First-principles data

1. Sn2InAu2Sb (space group P-4m2, tetragonal): GGA-PBEsol DOS within ~0.2 eV of E_F 0.420 states/eV per atom, direction-averaged Drude plasma frequency 6.089 eV, ħω_p,ab 5.853 eV, unscreened plasma frequency along c 6.535 eV, ρ × λ (directional average) 13.15 10⁻¹⁶ Ω m², ρλ perpendicular to the c-axis 13.83 10⁻¹⁶ Ω m²
2. Zn2AuMg (space group I4/mmm, tetragonal): r²SCAN DOS within ~0.2 eV of E_F 0.193 states/eV per atom, mean Fermi velocity ⟨v_F⟩ 11.13 10⁵ m/s, direction-averaged Drude plasma frequency 6.894 eV, ħω_p,ab 7.472 eV, unscreened plasma frequency along c 5.564 eV, ρ × λ (directional average) 13.41 10⁻¹⁶ Ω m²
3. SnCuS3 (space group R-3, rhombohedral), -2.25% uniaxial strain along [0001], other dimensions held: optB88-vdW DOS within ~0.2 eV of E_F 0.737 states/eV per atom
4. WZrGeSi3 (space group P4mm, tetragonal), on the lattice of TaWGeSi3: r2SCAN+SOC DOS within ~0.2 eV of E_F 0.281 states/eV per atom
5. Al4RuY5 (space group P4/mmm, tetragonal): r2SCAN+D3(BJ) DOS within ~0.2 eV of E_F 0.310 states/eV per atom
6. VNb2Pt (space group P42/mmc): rSCAN DOS within ~0.2 eV of E_F 0.867 states/eV per atom, spin polarisation in the vicinity of the Fermi level 23.66 %, largest local spin magnetic moment μ_spin 0.858 μ_B
7. TiAuAl2 (space group P4/mmm): GGA-PBEsol DOS within ~0.2 eV of E_F 0.467 states/eV per atom, mean Fermi velocity ⟨v_F⟩ 4.951 10⁵ m/s, Voigt–Reuss–Hill shear modulus 72.59 GPa, polycrystalline Young's modulus (Hill) 184.9 GPa, stiffness matrix element C11 222.3 GPa, stiffness matrix element C12 100.0 GPa
8. CuPdRhZr (space group Pmmm, orthorhombic): r²SCAN DOS within ~0.2 eV of E_F 0.209 states/eV per atom, mean Fermi velocity ⟨v_F⟩ 3.982 10⁵ m/s
9. Ga3Ru2 (space group I4/mmm, tetragonal): LDA DOS within ~0.2 eV of E_F 0.445 states/eV per atom
10. Al5PtCo (space group Cm, monoclinic): OFR2 DOS within ~0.2 eV of E_F 0.383 states/eV per atom
11. SnRh2Ba (space group R-3m, rhombohedral), -1.5% uniaxial strain along [0001]: HSE06 DOS within ~0.2 eV of E_F 0.385 states/eV per atom, mean Fermi velocity ⟨v_F⟩ 6.249 10⁵ m/s, energy difference ΔE with respect to the unstrained lattice 1.231 meV/atom, σ_uniaxial (tensile > 0) -1.197 GPa
12. PbPtSeTe (space group Pmn2_1, orthorhombic): rVV10 DOS within ~0.2 eV of E_F 0.471 states/eV per atom
13. Mo4NbSi (space group Amm2, orthorhombic): r²SCAN DOS within ~0.2 eV of E_F 0.787 states/eV per atom
14. Ga2NSb (space group Pmc2_1, orthorhombic), at 2 GPa: SOGGA DOS within ~0.2 eV of E_F 0.231 states/eV per atom
15. Ir2FeMo (space group I-4m2, tetragonal): r²SCAN DOS within ~0.2 eV of E_F 0.837 states/eV per atom, mean Fermi velocity ⟨v_F⟩ 3.953 10⁵ m/s
16. BaAg4La (space group F-43m): AM05 DOS within ~0.2 eV of E_F 0.936 states/eV per atom
17. Al2LaSi2 (space group P-3m1, trigonal), on the lattice of MgAl2Si2: r2SCAN-L DOS within ~0.2 eV of E_F 0.338 states/eV per atom
18. CuRuNbTa (space group P2/m, monoclinic): BEEF-vdW DOS within ~0.2 eV of E_F 0.815 states/eV per atom, mean Fermi velocity ⟨v_F⟩ 4.405 10⁵ m/s
19. AlLu2CaO (space group P4/mmm, tetragonal), on the lattice of CaY2AlO: r²SCAN DOS within ~0.2 eV of E_F 0.496 states/eV per atom, direction-averaged Drude plasma frequency 3.444 eV, ħω_p,ab 3.395 eV, unscreened plasma frequency along c 3.540 eV, ρ × λ (directional average) 18.65 10⁻¹⁶ Ω m², ρλ perpendicular to the c-axis 18.21 10⁻¹⁶ Ω m²
20. ZnIrTa (space group Imm2, orthorhombic): optB86b-vdW DOS within ~0.2 eV of E_F 0.560 states/eV per atom, mean Fermi velocity ⟨v_F⟩ 4.766 10⁵ m/s
21. AlNb5 (space group Cmmm, orthorhombic): WC DOS within ~0.2 eV of E_F 0.914 states/eV per atom
22. AuRhLa2 (space group Amm2, orthorhombic): r²SCAN DOS within ~0.2 eV of E_F 0.632 states/eV per atom, mean Fermi velocity ⟨v_F⟩ 4.671 10⁵ m/s, direction-averaged Drude plasma frequency 4.103 eV, ρ × λ (directional average) 15.97 10⁻¹⁶ Ω m²
23. ordered Mg0.5Cd0.5Sc (space group Fm-3m, cubic): r²SCAN DOS within ~0.2 eV of E_F 0.971 states/eV per atom, mean Fermi velocity ⟨v_F⟩ 2.620 10⁵ m/s, direction-averaged Drude plasma frequency 2.817 eV, ρ × λ (directional average) 18.56 10⁻¹⁶ Ω m²
24. InAl3N2As2 (space group P3m1): HISS DOS within ~0.2 eV of E_F 0.021 states/eV per atom
25. Cu2AgNi2Pd (space group Cmmm, orthorhombic): HSE06 DOS within ~0.2 eV of E_F 0.257 states/eV per atom, spin polarisation in the vicinity of the Fermi level -7.41 %, largest local spin magnetic moment μ_spin 0.973 μ_B
26. MgTa2C (space group R-3m): LDA (VWN) DOS within ~0.2 eV of E_F 0.475 states/eV per atom, mean Fermi velocity ⟨v_F⟩ 2.884 10⁵ m/s
27. Sc2AsTe (space group P6_3/mmc, hexagonal), -3% biaxial strain in the (0001) plane: r²SCAN DOS within ~0.2 eV of E_F 0.506 states/eV per atom, energy difference ΔE with respect to the unstrained lattice 18.94 meV/atom, avg. in-plane stress (+ = tension) -4.619 GPa
28. Zn2NiCuSr (space group Cmcm, orthorhombic), on the lattice of SrNiAuZn2: r2SCAN+rVV10 DOS within ~0.2 eV of E_F 0.520 states/eV per atom
29. Ni2ScSi2 (space group I4/mmm, tetragonal): HISS DOS within ~0.2 eV of E_F 0.402 states/eV per atom
30. CsCl-type cobalt aluminide, +3% shear strain between [001] and [110]: MS-B86bl DOS within ~0.2 eV of E_F 0.414 states/eV per atom, mean Fermi velocity ⟨v_F⟩ 2.895 10⁵ m/s, energy difference ΔE with respect to the unstrained lattice 5.111 meV/atom, tangential stress 4.759 GPa
31. Au2CdGeTe4 (space group I-42m), on the lattice of Au2CdSiTe4: HSE12s DOS within ~0.2 eV of E_F 0.013 states/eV per atom
32. L21 AlCo2Ta, -1.5% uniaxial strain along [110]: r²SCAN DOS within ~0.2 eV of E_F 0.206 states/eV per atom, mean Fermi velocity ⟨v_F⟩ 4.920 10⁵ m/s, spin polarisation in the vicinity of the Fermi level 100 %, largest local spin magnetic moment μ_spin 1.164 μ_B, energy difference ΔE with respect to the unstrained lattice 2.892 meV/atom, σ_uniaxial (tensile > 0) -4.776 GPa [expt.: unstrained AlCo2Ta (Fm-3m): ordered moment = 0.75 μB (for Co)]